PdCuH2 in P-4m2 was studied in r2SCAN, where its formation energy equals 0.01 eV per atom.

Within r2SCAN, GaF3 in R-3c is found to have a formation energy of -2.90 eV per atom. Measurements on it find a formation enthalpy of -1160 kJ/mol (298 K, thermochemical tables).

Ta3TeSe5 in P3m1 was studied in r2SCAN, where its formation energy equals -0.81 eV per atom.

KPt3(CN)7 in C2221 was studied in r2SCAN, where its formation energy equals 0.06 eV per atom.